Compound & Symmetry & System & Theory & Remark & Result & experiment \\
\hline
SnNiLa2O6 & P21/c, monoclinic & spin-polarized, FM & PBE0 & - & largest on-site spin moment 1.729 μB & - \\
V4Rb2O7 & P-31m, trigonal & - & r²SCAN & - & largest on-site spin moment 1.950 μB & - \\
manganese(II) chloride & C2/m, monoclinic & - & GGA-PBE & - & largest on-site spin moment 4.336 μB & - \\
high-temperature clinopyroxene CrLiSi2O6 & - & alternating spin-up and spin-down (001) planes & PBE+U & - & largest on-site spin moment 2.961 μB & CrLiSi2O6 (monoclinic pyroxene, low-temperature, P21/c): ordered moment 2.06 μB (powder, for Cr, neutron diffraction) \\
HgMnBa2S4 & P4/mmm, tetragonal & alternating spin-up and spin-down (110) planes & HSE03 & - & largest on-site spin moment 4.164 μB & - \\
V4BaCs2O12 & P4/mmm, tetragonal & - & r²SCAN & - & largest on-site spin moment 0.000 μB & - \\
SbFeSe3 & R3 & +1.6% uniaxial strain along [11-20] & GGA-PBEsol & - & largest on-site spin moment 2.685 μB; ΔE vs. the undeformed cell 0.806 meV atom⁻¹; tension-positive uniaxial stress 0.768 GPa & - \\
Cr2KF7 & Cmmm, orthorhombic & - & r²SCAN & - & largest on-site spin moment 2.840 μB & - \\
Ce2BeAs2Te & P-6m2, hexagonal & P = 6 GPa & GGA-PBEsol & - & largest on-site spin moment 0.721 μB & - \\
PbLaFe2O6 & R32 & - & HSE & - & largest on-site spin moment 3.729 μB & - \\
Co2LaBaO6 & P4/mmm, tetragonal & spin-polarized, FM & r²SCAN & doubtful & largest on-site spin moment 2.015 μB & - \\
AlCoCu2 & P3m1, trigonal & - & GGA-PBE & doubtful & largest on-site spin moment 1.066 μB & - \\
LuGdO3 & Pnma, orthorhombic & - & PBE+U & - & largest on-site spin moment 6.840 μB & - \\
NiTlCs2F6 & Fm-3m, cubic & - & PBE+U & - & largest on-site spin moment 1.780 μB & - \\
cubic lanthanum ferrite & Pm-3m, cubic & - & WC & doubtful & largest on-site spin moment 2.674 μB & LaFeO3 (Pnma): ordered moment 4.65 μB (for Fe, 43 K, neutron powder diffraction) \\
RuLaBa2O6 & P-1, triclinic & P = 5 GPa & HSE06@PBE & - & largest on-site spin moment 1.997 μB & RuLaBa2O6 (P-1) at ambient pressure: ordered moment 1.96 μB (powder, for Ru, neutron diffraction) \\
MnS & R-3m & +3% biaxial strain in the (10-10) plane & GGA-PBEsol & - & largest on-site spin moment 4.093 μB; ΔE vs. the undeformed cell 12.88 meV atom⁻¹; ⟨σ_∥⟩ (tension positive) 4.311 GPa & unstrained MnS (α, Fm-3m): ordered moment 5 μB (for Mn, low temperature, neutron diffraction) \\
iron antimonate & F222, orthorhombic & - & PBE+U & - & largest on-site spin moment 4.225 μB & - \\
pseudobrookite ferric titanate & - & - & GGA-PBEsol & - & largest on-site spin moment 3.805 μB & - \\
Co2Cu3Ag8O10 & Cm, monoclinic & - & r²SCAN & - & largest on-site spin moment 1.790 μB & - \\
Nb4Cr2Zn7 & R-3m & - & GGA-PBE & - & largest on-site spin moment 0.000 μB & - \\
Mn2PBr & Cm, monoclinic & under uniaxial strain of -1% in the [100] direction & HSEsol & - & largest on-site spin moment 4.162 μB & - \\
SrV2P4O14 & P-1 & +1.5% uniaxial strain along [010] & r²SCAN & - & largest on-site spin moment 1.866 μB & - \\
Mn3LiO2F6 & P21/c, monoclinic & - & PBE+U & - & largest on-site spin moment 4.000 μB & - \\